Computed values

| Compound | Symmetry | Case | experiment | Method | Remark | Result |
|---|---|---|---|---|---|---|
| GdTiO₃ | No. 62 | - | - | r2SCAN+rVV10 with the gap of HSE06, with independent particles | - | 193 nm k value of the film 0.27; refractive index n of the film at 193 nm 2.67 |
| Lu₂Co₁₂P₇ | No. 174 | double counting: fixed, bands: pbesol, kelvin: 600 | - | PBEsol+DMFT at 600 K with a fixed double counting, paramagnetic, with an assumed rate for phonons | - | paramagnetic-state electrical resistivity at 600 K from dynamical mean-field theory 207 μΩ·cm; S(600 K) from paramagnetic DMFT -24.6 μV K⁻¹ |
| CuBC₄N₄ (copper(I) tetracyanoborate) | No. 215 | - | - | DFT-HSE06 | - | calculated minimum vertical gap between the valence and conduction bands 4.94 eV |
| La2RhCu | P21/m | - | - | r2SCAN, with independent particles | - | 193 nm k value of the film 1.90; refractive index n of the film at 193 nm 1.07 |
| CuGaBr4 | P-42c | - | - | r2SCAN+rVV10 | - | average volume per atom 27.9 Å³/atom |
| RbScF4 | Cmcm | (110) surface | - | r2SCAN+rVV10 | - | E_surf 0.53 J/m2 |
| ordered Mg₀.₂₅Cd₀.₂₅Zn₀.₅S (102) surface | No. 121 | - | - | r2SCAN+rVV10 | - | ionization potential (IP) 6.42 eV |
| La3GaO | Pm-3m | - | - | r2SCAN+rVV10 | - | bulk modulus K 75 GPa |
| ordered ZrGe₀.₅Si₁.₅ | No. 20 | - | - | time-dependent r2SCAN | - | main peak position of the TDDFT energy-loss function 18.5 eV |
| Sc5ZrCo4 | P4/mmm | - | - | r2SCAN+DMFT at 600 K with a fixed double counting | with mostly assumed scattering | DMFT-calculated S²/ρ in the PM phase at 600 K 0.0 μW/(cm K²); paramagnetic-state electron thermal conductivity at 600 K from dynamical mean-field theory 31.8 W/mK |
| Nb3Fe8Al | P3m1 | - | - | DFT-r2SCAN | - | shear modulus G 87 GPa; Young's modulus (Y) 220 GPa |
| Ni₅SnAs₂ | No. 71 | - | - | r2SCAN+rVV10 | - | density ρ 8.80 g/cm³; decomposition energy ΔE_d (compound minus competing phases) 34 meV per atom; cohesive energy per atom 4.49 eV per atom; DOS at the Fermi level 0.63 per eV per atom |
| MoOF3 | Cmcm | - | - | DFT-r2SCAN | - | shear modulus G 49 GPa; Young's modulus (Y) 118 GPa |
| ordered CdSiAs₁.₅P₀.₅ | No. 5 | - | - | an optimally tuned hybrid (PBE-based, with a spin-orbit correction) | - | calculated band gap indirectness (E_dir − E_g) from the optimally tuned hybrid 0.00 eV |
| ordered Sc₁.₅In₀.₅N | No. 194 | - | - | DFT-r2SCAN | - | spectral bandwidth of optical hyperbolicity 0.52 eV; C* value in CIELAB colour space 19; CIELAB lightness 74.8; a* -1; color coordinate b* 19; lowest plasma energy E_p over electric-field directions 1.19 eV |
| CuNbTe₂ | No. 11 | - | - | optB86b-vdW | - | average volume per atom 22.3 Å³/atom |
| Rb₃TeSe₂ (10-12) surface | No. 189 | - | - | r2SCAN+rVV10 | - | E_surf 0.29 J/m2 |
| MgSb₂O₆ (magnesium antimonate) | No. 162 | - | MgSb2O6 (bystromite (tetragonal), P42/mnm): formation enthalpy -1743 kJ/mol (powder, 298.15 K, high-temperature oxide melt solution calorimetry) | DFT-r2SCAN | - | ΔE_f -1.88 eV per atom |
| Sc₃MgN | No. 221 | - | - | anisotropic Eliashberg theory in PBEsol | - | superconducting transition temperature from anisotropic Eliashberg theory 1.7 K |
| Co2FeAl | Fm-3m | - | - | DFT-r2SCAN | - | bulk modulus K 205 GPa |
| SrLaSi₄ | No. 119 | - | - | DFT-r2SCAN | - | bulk modulus K 70 GPa |
| BiRuTe | No. 14 | - | - | perturbation theory (r2SCAN) | - | clamped-ion permittivity ε_∞ used for AMSET transport calculations 24.9 |
| Ca₃(BO₃)₂ (calcium orthoborate) | No. 167 | - | volume 11.59 Å³/atom (diffraction) | DFT-r2SCAN | - | average volume per atom 11.5 Å³/atom |
| SrIn₃Ga | No. 107 | - | - | DFT-r2SCAN | - | net magnetization 0.00 μ_B/atom |
| Sr₃Ta₂O₈ | No. 15 | - | - | DFT-HSE06 | - | calculated minimum vertical gap between the valence and conduction bands 5.62 eV |
| Sr(SH)I | P63mc | - | - | r2SCAN+rVV10 | - | density ρ 3.51 g/cm³; decomposition energy ΔE_d (compound minus competing phases) -3 meV per atom; cohesive energy per atom 3.63 eV per atom |
| orthorhombic rubidium tetrafluoroborate | - | - | - | DFT-HSE06 | - | optical dielectric constant 1.76; lowest optical phonon frequency at Γ 31 cm-1; maximum phonon frequency ω_max at Γ (with NAC) 1188 cm-1 |
| YHf₂N₃ | No. 164 | - | - | Eliashberg theory (on r2SCAN's linear response, with PBEsol's spin-orbit correction) | - | Sommerfeld coefficient γ (r2SCAN, SOC-corrected where applicable) 5.65 mJ/(mol K²); T_c (anisotropic Eliashberg, r2SCAN, any SOC correction included) 4.9 K; electron-phonon mass enhancement parameter λ 0.60; T_c from the isotropic Eliashberg equations using r2SCAN with any SOC correction applied 4.7 K; relative spread of the superconducting gap over the Fermi surface (r2SCAN, with any SOC correction) 42 %; defect-free London length λ_L calculated with r2SCAN, including the spin-orbit correction if any 37 nm |
| D019 MgCd3 | P63/mmc | - | - | DFT-PBEsol | - | ω_log 9.1 meV; electron–phonon coupling constant times mean square phonon energy 60 meV² |
| BaH(OH) | No. 129 | - | - | DFT-r2SCAN | - | bulk modulus K 47 GPa |
| SrTeO₄ (strontium tellurate) | No. 60 | - | - | G₀W₀@r2SCAN (with r2SCAN's spin-orbit coupling added) | - | minimum vertical band gap from one-shot GW with spin-orbit coupling 5.44 eV; calculated minimum direct gap minus fundamental gap from G0W0 with spin-orbit coupling 0.01 eV |
| MgB₂O₄ (magnesium metaborate) | No. 15 | - | - | HSE06 with independent particles | - | constringence from HSE06 hybrid-functional bands 109.9; electronic dielectric constant ε_∞ (HSE06, IPA) 2.73; HSE06 absorption coefficient at 193 nm 0 per μm |